We ran r2SCAN on SnZnO3 in P2/c, no. 13 and found that its mean atomic volume is 11 A^3/atom.
We ran PBE on GeSi2O6 in C222, no. 21 (at 12 GPa) and found that its mean atomic volume is 14 A^3/atom.
When HInO2 in Pnnm, no. 58 is calculated with LDA, the mean atomic volume is 10 A^3/atom. Experimentally, HInO2 (Pmn21) has a volume of 9.80 Å³/atom (diffraction).
We ran r2SCAN on Au3Ge in Fm-3m (at 15 GPa) and found that its mean atomic volume is 16 A^3/atom.
When 2H-InCuO2 (+3% uniaxial strain along [0001]) is calculated with PET-OMAD-S (machine-learned potential), the mean atomic volume is 14 A^3/atom. In experiments on unstrained InCuO2 (R-3m), the volume is 13.60 Å³/atom (diffraction).
We ran SevenNet-0 (machine-learned potential) on Co3Fe13 in P4/mmm, no. 123 (-1.5% biaxial strain in the (001) plane) and found that its mean atomic volume is 12 A^3/atom.
We ran PBEsol on Co3Ta in R-3m, no. 166 (+1.5% uniaxial strain along [0001]) and found that its mean atomic volume is 12 A^3/atom. In the lab, unstrained Co3Ta (R-3m) shows a volume of 12.21 Å³/atom (diffraction).
When TiCo in Pm-3m is calculated with PBEsol, the mean atomic volume is 13 A^3/atom.
When NiFe2Ca4C5 in C2/m, no. 12 is calculated with PBE, the mean atomic volume is 16 A^3/atom.
When PdFe in Pm-3m, no. 221 (at 3 GPa) is calculated with PET-OMat-S (machine-learned potential) (remark: not the ground state), the mean atomic volume is 13 A^3/atom.
We ran CHGNet 0.3.0 (machine-learned potential) on Al3PN2 in Cmc21, no. 36 (-3% uniaxial strain along [001]) and found that its mean atomic volume is 13 A^3/atom.
When Pt2TiHfS8 in C2/m, no. 12 is calculated with r2SCAN, the mean atomic volume is 21 A^3/atom.
When Al2SbAs in P-4m2 is calculated with SCAN, the mean atomic volume is 26 A^3/atom.
When ordered In0.4Ga0.6Sb in R3m, no. 160 is calculated with PBEsol, the mean atomic volume is 31 A^3/atom.
When Y3Ga2ScN6 in C2/m, no. 12 is calculated with r2SCAN, the mean atomic volume is 12 A^3/atom.
When Ta4Co2C in Fd-3m is calculated with PBE, the mean atomic volume is 14 A^3/atom.
When Ga3AlO6 in Cm is calculated with GFN1-xTB (tight binding), the mean atomic volume is 11 A^3/atom.
When NbTaCN in P63mc, no. 186 is calculated with PBEsol, the mean atomic volume is 11 A^3/atom.
When monoclinic WO3 in P21/c (+2% uniaxial strain along [100]) is calculated with PET-OMAD-S (machine-learned potential), the mean atomic volume is 14 A^3/atom. When unstrained WO3 (P21/c) is measured, the volume is 13.22 Å³/atom (diffraction).
We ran PBE+rVV10L on 1T-HfSe2 in P-3m1, no. 164 (+3% biaxial strain in the (0001) plane) and found that its mean atomic volume is 27 A^3/atom.
When CrLa2CaO6 in R-3, no. 148 is calculated with PBEsol, the mean atomic volume is 13 A^3/atom.
We ran MACE-MPA-0 (machine-learned potential) on AgInOS in P3m1 and found that its mean atomic volume is 20 A^3/atom.
We ran PBE on AgLi4F5 in R-3m, no. 166 (+3% biaxial strain in the (0001) plane) and found that its mean atomic volume is 10 A^3/atom.
We ran PBE on ZrMoRu2N2 in P4mm and found that its mean atomic volume is 13 A^3/atom.